DFT results

formula, symmetry, system, experiment, theory, atomic volume [Å^3/atom]
NaBaBi, P-62m, -, volume 36.16 Å³/atom (diffraction), HSEsol, 35.9
Li3Ta3Pd2Pt4, Cm, -, -, DFT-r2SCAN, 15.2
Cs2CaYBr6, P-3m1, -, -, r2SCAN+rVV10, 35.4
K3Na3Tl2Br8, R-3m, -, -, r2SCAN+rVV10, 32.1
FeNi5, P6322, -, -, DFT-r2SCAN, 10.7
Rb2Ba2Ir2O9, P-3m1, -, -, DFT-r2SCAN, 15.7
FeAlO2, R-3m, -, -, r2SCAN+U, 10.2
Ti6SnBSb, P-6, without spin polarization, -, DFT-r2SCAN, 16.7
LiMnO(AsO4), P-1, -, -, r2SCAN+U, 10.3
CoFeVO4, Pm, -, -, r2SCAN+U, 10.6
CeMnRu2Si2, Cmmm, -, -, DFT-r2SCAN, 16.3
K2RuNbO6, Imma, -, -, DFT-PBEsol, 14.2
Mg3Ag2H2, I4/mmm, -, -, DFT-r2SCAN, 14.2
NiRhSi2, Pmn21, -, -, DFT-r2SCAN, 13.0
Sb3B3O6(BO3)2, Cm, -, -, DFT-PBE, 38.4
ThCBr, C2/m, -, -, r2SCAN+rVV10, 23.4
Zr3N2S2Cl2, P-3m1, -, -, r2SCAN+rVV10, 19.3
BN, F-43m, -, volume 5.91 Å³/atom (diffraction), DFT-r2SCAN, 5.9
MnAl2SiO6, C2, -, -, r2SCAN+U, 10.1
K2OsTaO6, Fm-3m, -, -, DFT-r2SCAN, 12.2
FeMoO(PO4), C2/c, -, -, DFT-r2SCAN, 11.8
Hf4SnI4, Ibam, -, -, r2SCAN+rVV10, 30.8
BiNi2BP2O10, P21/m, -, "volume 10.81 Å³/atom (293 K, diffraction)", r2SCAN+U, 10.8
Cs7I6, R-3, -, -, DFT-r2SCAN, 63.4
Mo3N4Te7I4, P1, -, -, r2SCAN+rVV10, 32.6
LiBe3BO5, P1, -, -, DFT-PBEsol, 7.0
LuF3, P63/m, -, -, r2SCAN+rVV10, 12.4
MgFeCl4, Fdd2, -, -, r2SCAN+U, 21.4
NaLi5O3, Amm2, -, -, DFT-r2SCAN, 8.8
ZrNbC2, I41/amd, -, -, DFT-r2SCAN, 12.1
LiLaMg2, Fm-3m, -, -, DFT-r2SCAN, 26.7
BeMnF4, Cmcm, -, -, r2SCAN+U, 11.9